PBE gives Ca4PAsI2 (space group C2/m) (remark: without LO-TO splitting) a maximum zone-center phonon frequency (no LO-TO splitting) of 259 cm⁻¹. SevenNet-l3i5 (machine-learned potential) gives Ru3Ga (space group P63/mmc) (remark: without LO-TO splitting) a maximum zone-center phonon frequency (no LO-TO splitting) of 223 cm⁻¹. PBEsol gives Ge2SeTe (space group R3m) (remark: without LO-TO splitting) a maximum zone-center phonon frequency (no LO-TO splitting) of 186 cm⁻¹. PET-OMAD-S (machine-learned potential) predicts that PdPtTe2 (space group C2/m) (remark: without LO-TO splitting) has a maximum zone-center phonon frequency (no LO-TO splitting) of 202 cm⁻¹. LDA predicts that AlNaSSe (space group R3m) (remark: without LO-TO splitting) has a maximum zone-center phonon frequency (no LO-TO splitting) of 411 cm⁻¹. PET-OMAD-S (machine-learned potential) gives In3NPSb (space group P3m1) (remark: without LO-TO splitting) a maximum zone-center phonon frequency (no LO-TO splitting) of 507 cm⁻¹. PBEsol gives Cd2Hg2S5Zn (space group Imm2) (remark: without LO-TO splitting) a maximum zone-center phonon frequency (no LO-TO splitting) of 292 cm⁻¹. Stillinger-Weber (force field) predicts that S2Te3Zn5 (space group R3m) (remark: without LO-TO splitting) has a maximum zone-center phonon frequency (no LO-TO splitting) of 413 cm⁻¹. PET-MAD-S 1.6 (machine-learned potential) gives Mo5Nb (space group P2/m) (remark: without LO-TO splitting) a maximum zone-center phonon frequency (no LO-TO splitting) of 221 cm⁻¹. PET-OMat-S (machine-learned potential) gives BrCl3Li4 (space group C2/m) (remark: without LO-TO splitting) a maximum zone-center phonon frequency (no LO-TO splitting) of 380 cm⁻¹. PBE gives ZnTiO3 (zinc metatitanate) (space group Pna21) (remark: without LO-TO splitting) a maximum zone-center phonon frequency (no LO-TO splitting) of 750 cm⁻¹. PET-OMat-S (machine-learned potential) gives Pb5S4Se (space group R-3m) (remark: without LO-TO splitting) a maximum zone-center phonon frequency (no LO-TO splitting) of 222 cm⁻¹. PBEsol predicts that KScBr4 (space group Cmmm) (remark: without LO-TO splitting) has a maximum zone-center phonon frequency (no LO-TO splitting) of 284 cm⁻¹. SevenNet-l3i5 (machine-learned potential) gives CoNiGeSi (space group Pmc21) (remark: doubtful: it relaxed to a cell whose proportions differ from the given one's by over 8%; without LO-TO splitting) a maximum zone-center phonon frequency (no LO-TO splitting) of 350 cm⁻¹. PBEsol gives NiIn2 (space group I4/mcm) (remark: without LO-TO splitting) a maximum zone-center phonon frequency (no LO-TO splitting) of 209 cm⁻¹. MEAM (force field) gives Fe5Ni (space group R-3m) (remark: without LO-TO splitting) a maximum zone-center phonon frequency (no LO-TO splitting) of 298 cm⁻¹. SevenNet-l3i5 (machine-learned potential) gives ReCoP (space group Pnma) (remark: without LO-TO splitting) a maximum zone-center phonon frequency (no LO-TO splitting) of 431 cm⁻¹. PBE predicts that AlGaSb2 (space group Cm) (remark: without LO-TO splitting) has a maximum zone-center phonon frequency (no LO-TO splitting) of 233 cm⁻¹. MACE-MPA-0 (machine-learned potential) predicts that W2MoSi6 (space group C222) (remark: without LO-TO splitting) has a maximum zone-center phonon frequency (no LO-TO splitting) of 430 cm⁻¹. PET-OMAD-S (machine-learned potential) predicts that Al4CuRh (space group I422) (remark: without LO-TO splitting) has a maximum zone-center phonon frequency (no LO-TO splitting) of 345 cm⁻¹. SevenNet-0+D3(BJ) (machine-learned potential) predicts that BiSbSe2Te (space group R-3m) (remark: without LO-TO splitting) has a maximum zone-center phonon frequency (no LO-TO splitting) of 174 cm⁻¹. Experimentally, BiSbSe2Te (alloy, R-3m) has a highest zone-centre phonon of 186.6 cm⁻¹ (5 K, Raman). PET-MAD-S 1.6 (machine-learned potential) gives As2GaIn3Sb2 (space group Cm) (remark: without LO-TO splitting) a maximum zone-center phonon frequency (no LO-TO splitting) of 236 cm⁻¹. PBE gives C3Nb4V2 (space group C2/m) (remark: without LO-TO splitting) a maximum zone-center phonon frequency (no LO-TO splitting) of 648 cm⁻¹. PET-MAD-S 1.6 (machine-learned potential) predicts that NbSi6Ta2 (space group C222) (remark: without LO-TO splitting) has a maximum zone-center phonon frequency (no LO-TO splitting) of 391 cm⁻¹. PBE predicts that HgSe2Zn (space group P3m1) (remark: without LO-TO splitting) has a maximum zone-center phonon frequency (no LO-TO splitting) of 194 cm⁻¹. PET-MAD-S 1.6 (machine-learned potential) predicts that In2GaAsSb2 (space group Imm2) (remark: without LO-TO splitting) has a maximum zone-center phonon frequency (no LO-TO splitting) of 155 cm⁻¹. PBEsol gives Pb5SeTe4 (space group R-3m) (remark: without LO-TO splitting) a maximum zone-center phonon frequency (no LO-TO splitting) of 130 cm⁻¹. Stillinger-Weber (force field) predicts that S4SeZn5 (space group R3m) (remark: without LO-TO splitting) has a maximum zone-center phonon frequency (no LO-TO splitting) of 467 cm⁻¹. PET-OMAD-S (machine-learned potential) predicts that InN4ScY2 (space group R-3m) (remark: without LO-TO splitting) has a maximum zone-center phonon frequency (no LO-TO splitting) of 591 cm⁻¹. PET-OMat-S (machine-learned potential) gives CoNi2 (space group C2/m) (remark: without LO-TO splitting) a maximum zone-center phonon frequency (no LO-TO splitting) of 288 cm⁻¹. PET-OMat-S (machine-learned potential) predicts that AuCoSi4 (space group R-3m) (remark: without LO-TO splitting) has a maximum zone-center phonon frequency (no LO-TO splitting) of 346 cm⁻¹. PBEsol gives Al2CuIr (space group P4/mmm) (remark: without LO-TO splitting) a maximum zone-center phonon frequency (no LO-TO splitting) of 398 cm⁻¹.